[r²SCAN] MgCu2 [Fd-3m]: bulk modulus = 104 GPa; vs measured: bulk modulus = 87.99 GPa (298 K, adiabatic)
[GGA-PBE] beryllium aluminate (BeAl2O4) [Fd-3m]: bulk modulus = 205 GPa; vs measured: BeAl2O4 (chrysoberyl): bulk modulus = 242 GPa (single crystal, isothermal, K' assumed 4, diamond anvil cell XRD)
[r2SCAN+U] CoAlO3 [R32]: bulk modulus = 265 GPa
[r²SCAN] Li5Mg3MoO8F [R3]: bulk modulus = 95 GPa
[r²SCAN] GdCuGe [P63/mmc]: bulk modulus = 94 GPa
[r²SCAN] Ta2Os4BeSi [P4/mmm]: bulk modulus = 301 GPa
[GGA-PBE] Ca3GeN [Pm-3m]: bulk modulus = 56 GPa
[r²SCAN] GdNiIrSi2 [I-4m2]: bulk modulus = 157 GPa
[r2SCAN+rVV10] cesium telluride (Cs2Te) [Pnma]: bulk modulus = 9 GPa
[r2SCAN+rVV10] K3Mo6Te6F [P-6m2]: bulk modulus = 24 GPa
[r2SCAN+rVV10] HgAuI3 [P21], no spin: bulk modulus = 13 GPa
[r2SCAN+rVV10] KBe2F5 [C2]: bulk modulus = 26 GPa
[r²SCAN] Ir2ZnSn2 [P-3m1]: bulk modulus = 159 GPa
[GGA-PBE] BeB2C2 [I-42d]: bulk modulus = 283 GPa
[r²SCAN] Ti2CoB2 [P4/mbm]: bulk modulus = 213 GPa
[r²SCAN] Ti2MoB6 [P6/mmm]: bulk modulus = 282 GPa
[r²SCAN] Cs3As5O9 [P31m]: bulk modulus = 17 GPa
[r2SCAN+rVV10] RbMn2AlO6 [R-3]: bulk modulus = 76 GPa
[r²SCAN] ScCo3BeB [P6/mmm]: bulk modulus = 162 GPa
[r²SCAN] SrNiRuB2 [P4/nmm]: bulk modulus = 78 GPa
[r²SCAN] NaBC5 [Pm], NSP calculation: bulk modulus = 122 GPa
[r²SCAN] CsVN2 [Cmce]: bulk modulus = 29 GPa
[r²SCAN] ZrReTc [R3m]: bulk modulus = 246 GPa
[GGA-PBE] LiYSe2 [R-3m]: bulk modulus = 41 GPa
[GGA-PBE] Pt5In6 [P4/mmm]: bulk modulus = 116 GPa
[r²SCAN] Si3CON2 [Pmc21]: bulk modulus = 152 GPa
[r²SCAN] Li2ZnGe3 [P3m1]: bulk modulus = 59 GPa
[r2SCAN+rVV10] thallium antimony telluride (TlSbTe2) [P-3m1]: bulk modulus = 35 GPa
[r²SCAN] Ni3GaSb [P-6m2]: bulk modulus = 159 GPa
[r2SCAN+rVV10] K2GeTeO6 [P-31c]: bulk modulus = 90 GPa
[GGA-PBE] RuIr3 [Pm-3m]: bulk modulus = 342 GPa; vs measured: Ir0.75Ru0.25 (alloy, Fm-3m): bulk modulus = 332 GPa (X-ray diffraction in a diamond anvil cell)
[r2SCAN+rVV10] Rb2SeBr2F4 [I4/mmm]: bulk modulus = 19 GPa